Simulation summary

SnMn<sub>2</sub>S<sub>4</sub> (space group Cmmm), under +2.25% shear between [010] and [100] by LDA → magnetic moment 0.00 Bohr magnetons per atom
FeAsF<sub>6</sub> (space group R-3) by r2SCANh (remark: not the ground state) → volume per atom 13.5 Å3/atom
Al<sub>4</sub>Cu<sub>2</sub>Ru (space group I4/mmm) by HSE06 → calculated band gap 0.00 eV
Sc<sub>2</sub>LuF<sub>9</sub> (space group R-3) by r2SCAN (remark: doubtful) → m<sub>e</sub>* 6.22 m_e
K4H4TeSSe2 (space group Cm) by optPBE-vdW → volume per atom 26.9 Å3/atom
Al<sub>2</sub>GaIn<sub>3</sub>N<sub>6</sub> (space group P3m1), biaxial ε<sub>∥</sub> = -1.2%, (0001) plane by r2SCAN+D3(BJ)-ATM → volume per atom 12.8 Å3/atom
palmierite-type strontium orthovanadate by DD-RSH-CAM → calculated direct band gap 7.463 eV [lab value: band gap 3.75 eV (powder, UV-vis diffuse reflectance)]
AuPdPtHf (space group I-4m2), lattice fixed to that of HfPtPdCu by HSE06 → calculated band gap 0.00 eV